Within PBEsol, orthorhombic TaTiSi4 (Amm2) is found to have a length of lattice vector a of 3.579 Å, a lattice parameter b of 3.534 Å, a unit-cell parameter c of 13.58 Å, a density ρ of 6.598 g/cm³, an average nearest-neighbor distance of 2.507 Å and a separation of the closest pair of atoms of 2.414 Å.
In_Ti (3-fold site) in rhombohedral Ti2BiNaO6 (R3) (1/8 substitution) was studied in r2SCAN, where its length of lattice vector a equals 5.479 Å, its unit-cell parameter c equals 13.88 Å, its doped-site bond distance d_avg, averaged over the 3 nearest neighbours equals 2.093 Å and its ΔV_atom/V_atom equals 2.356 %.
Within PBE+D3(BJ), Si_Ga in monoclinic GaCuI4 (C2/m) (16.7% Si doping) is found to have a length of lattice vector a of 13.53 Å, a lattice parameter b of 3.964 Å, a unit-cell parameter c of 6.963 Å, a doped-site bond distance d_avg, averaged over the 6 nearest neighbours of 2.874 Å and a ΔV_atom/V_atom of 0.089 %.
Within r²SCAN+D3(BJ), Br_Se in trigonal WSnS3Se (P3m1) (1/4 substitution) is found to have a length of lattice vector a of 3.418 Å, a unit-cell parameter c of 12.40 Å, a doped-site bond distance d_avg, averaged over the 3 nearest neighbours of 2.638 Å and a ΔV_atom/V_atom of 0.872 %.
Within PBEsol, orthorhombic RhLaO3 is found to have a length of lattice vector a of 5.769 Å, a lattice parameter b of 7.833 Å, a unit-cell parameter c of 5.424 Å, a density ρ of 7.852 g/cm³, an average nearest-neighbor distance of 2.106 Å and a separation of the closest pair of atoms of 2.036 Å. In the lab, it shows a = 5.7, b = 7.897, c = 5.524 Å (294 K, diffraction, on the paper's own axes) and a density of 7.866 g/cm³ (perovskite, from unit-cell volume).
Within PBE, B_C (next to 4 V and 2 W) in orthorhombic VWC2 (Pmm2) (12.5% B doping) is found to have a length of lattice vector a of 2.799 Å, a lattice parameter b of 2.888 Å, a unit-cell parameter c of 4.993 Å, a doped-site bond distance d_avg, averaged over the 6 nearest neighbours of 2.206 Å and a ΔV_atom/V_atom of 1.281 %.
Within PBE+D3(BJ), monoclinic ordered Hf0.75Zr0.25Se2 (P2/m) is found to have a length of lattice vector a of 6.068 Å, a lattice parameter b of 3.726 Å, a unit-cell parameter c of 12.88 Å, a density ρ of 7.175 g/cm³, an average nearest-neighbor distance of 2.670 Å and a conventional unit cell angle β of 90.05 deg.
Within PBEsol, Zr_Hf in trigonal Nb2HfCN2 (P-3m1) (1/4 substitution) is found to have a length of lattice vector a of 3.146 Å, a unit-cell parameter c of 7.710 Å, a doped-site bond distance d_avg, averaged over the 6 nearest neighbours of 2.250 Å and a ΔV_atom/V_atom of 0.225 %.
Within PBEsol, Pb_Li (site 1 of 2) in rhombohedral ordered LiTa0.5Nb0.5O3 (R3) (1/8 substitution) is found to have a length of lattice vector a of 5.287 Å, a unit-cell parameter c of 13.76 Å, a doped-site bond distance d_avg, averaged over the 6 nearest neighbours of 2.505 Å and a ΔV_atom/V_atom of 5.624 %.
Hf_Nb in Cr3Si-type AlNb3 (1/24 substitution) was studied in PBEsol, where its length of lattice vector a equals 5.153 Å, its doped-site bond distance d_avg, averaged over the 14 nearest neighbours equals 3.019 Å and its ΔV_atom/V_atom equals 0.756 %.
Within PBE, monoclinic Al2Ga4P3As3 (Cm) is found to have a length of lattice vector a of 14.75 Å, a lattice parameter b of 3.968 Å and a unit-cell parameter c of 9.472 Å.
HfTiC2 (R-3m) was studied in LDA, where its length of lattice vector a equals 3.137 Å and its unit-cell parameter c equals 15.29 Å.
Within PBEsol, orthorhombic Si2CGe (Pmn21) is found to have a length of lattice vector a of 3.382 Å, a lattice parameter b of 7.172 Å, a unit-cell parameter c of 4.876 Å, a density ρ of 3.955 g/cm³, an average nearest-neighbor distance of 2.020 Å and a separation of the closest pair of atoms of 1.911 Å.
Se_Cl in tetragonal Ba2F2BrCl (P4mm) (1/4 substitution) was studied in PBEsol, where its length of lattice vector a equals 4.415 Å, its unit-cell parameter c equals 7.360 Å, its doped-site bond distance d_avg, averaged over the 9 nearest neighbours equals 3.339 Å and its ΔV_atom/V_atom equals 1.275 %.
Within PBE, HfZrSi2O8 (I-4m2) is found to have a length of lattice vector a of 6.661 Å and a unit-cell parameter c of 6.019 Å.
Within PBEsol, S_N (next to 3 Mg and 1 Sn) in rhombohedral SnMgN2 (R3m) (1/14 substitution) is found to have a length of lattice vector a of 3.463 Å, a unit-cell parameter c of 16.91 Å, a doped-site bond distance d_avg, averaged over the 4 nearest neighbours of 2.420 Å and a ΔV_atom/V_atom of 4.053 %.